## Ca2IrH5 (space group I4mm)
MACE-MPA-0 (machine-learned potential) results
isotropic shear modulus μ (Hill approximation): 37.89 GPa
modulus of elasticity (Hill average): 92.68 GPa
c11: 96.31 GPa
c12: 31.01 GPa
c13: 33.05 GPa
c33: 117.1 GPa

## InSbTe2Se (space group P2_1/m)
PBEsol+D3(BJ) results
remark: doubtful: it includes the strain energy of another functional's geometry
E_form: 0.0 eV atom⁻¹

## inverse spinel Mg2SnO4 (space group Imma)
HSE results
remark: doubtful: it includes the strain energy of another functional's geometry
ΔE relative to Fd-3m: -28.21 meV atom⁻¹

## Sr3In4O9 (space group R3)
mBJ results
calculated electronic band gap: 3.7 eV

## Ni4Au (space group R-3m)
HSE results
remark: doubtful: the cell isn't fully relaxed
net magnetization: 0.7 μB/atom

## VPd3 (space group P4/mmm)
r²SCAN results
mean atomic volume: 14 Å³/atom
measured: VPd3 (I4/mmm): volume 14.34 Å³/atom (diffraction)

## RbCdYBr6 (space group P312)
r²SCAN results
me*: 0.65 m₀

## CoIr3Sb4Te4 (space group R3), under biaxial strain of +2.4% in the (0001) plane, other dimensions fixed
GGA-PBEsol results
calculated electronic band gap: 0.4 eV

## CaSnSeO6 (space group P312)
PBEsol+D3(BJ) results
mean atomic volume: 13 Å³/atom

## CuAl2-type AgIn2, under biaxial strain of -3% in the (001) plane, other dimensions fixed
PET-MAD-S 1.6 (machine-learned potential) results
remark: without LO-TO splitting
highest phonon wavenumber at q = 0 (without LO–TO splitting): 183 cm-1

## TiRhCuPb (space group F-43m)
MACE-MPA-0 (machine-learned potential) results
remark: without LO-TO splitting
highest phonon wavenumber at q = 0 (without LO–TO splitting): 154 cm-1

## CdY2Ag (space group P4/mmm), -2.4% biaxial strain in the (001) plane
MACE-MPA-0 (machine-learned potential) results
remark: without LO-TO splitting
highest phonon wavenumber at q = 0 (without LO–TO splitting): 122 cm-1

## FeSi-type PdAl
SevenNet-l3i5 (machine-learned potential) results
remark: without LO-TO splitting
highest phonon wavenumber at q = 0 (without LO–TO splitting): 324 cm-1

## AuBr3 (space group P-1), at 1.5 GPa
rVV10 results
lowest Γ-point phonon frequency excluding acoustic modes (imaginary reported as negative): 47.61 cm-1

## SrPtGa2Si (space group I4mm)
GGA-PBEsol results
K0: 86 GPa

## Sr2MgAs2 (space group Cmc2_1)
GGA-PBEsol results
calculated Eg (direct): 1.174 eV

## RhPTe (space group P2_13)
GGA-PBEsol results
remark: without LO-TO splitting
highest phonon wavenumber at q = 0 (without LO–TO splitting): 359 cm-1

## ZrPt2Ga (space group P63/mmc)
mBEEF results
calculated electronic band gap: 0.0 eV

## Ba3SrSbBr5 (space group Imm2)
GGA-PBEsol results
average electronic part of the relative permittivity: 4.433
long-wavelength index of refraction (isotropic average): 2.106

## In3AlSb4 (space group Pm)
CHGNet 0.3.0 (machine-learned potential) results
lowest Γ-point phonon frequency excluding acoustic modes (imaginary reported as negative): 12.65 cm-1

## BaYCa2Pt (space group P4/mmm)
PBEsol+SOC results
remark: doubtful
N(E) within ~0.2 eV of EF: 0.900 states/eV per atom

## Nb2ZnC (space group P6_3/mmc)
r²SCAN results
E_form: -0.5 eV atom⁻¹

## Mg6GeO8 (space group Fm-3m), at 3 GPa
GW (G₀W₀@HSE06) results
calculated Eg (direct): 7.678 eV

## NiIn2 (space group Fm-3m)
r²SCAN results
lowest Γ-point phonon frequency excluding acoustic modes (imaginary reported as negative): 139.3 cm-1

## CdO (space group Fm-3m)
HSE results
calculated electronic band gap: 0.9 eV
measured: optical gap 2.5 eV

## MgCdVO4 (space group Cm)
HSE results
net magnetization: 0.1 μB/atom

## WMo2 (space group Cmme)
HSE results
calculated electronic band gap: 0.0 eV

## Sn2HfGeN4 (space group Cm), +2% uniaxial strain along [010]
r²SCAN results
remark: without LO-TO splitting
highest phonon wavenumber at q = 0 (without LO–TO splitting): 769 cm-1

## Al5As3Sb2 (space group Imm2), +3% biaxial strain in the (001) plane, other dimensions held
SCAN results
strain energy per atom: 19.99 meV atom⁻¹
average in-plane stress (tensile positive): 4.014 GPa

## Ga2SbTe3Se (space group Cm)
LDA results
remark: doubtful: it includes the strain energy of another functional's geometry
E_form: -0.1 eV atom⁻¹

## HfZrGe2O8 (space group Cm), at 15 GPa
GGA-PBEsol results
ε(0): 11

## NaPSe2 (space group R3m)
GGA-PBEsol results
remark: doubtful
lowest Γ-point phonon frequency excluding acoustic modes (imaginary reported as negative): 102.2 cm-1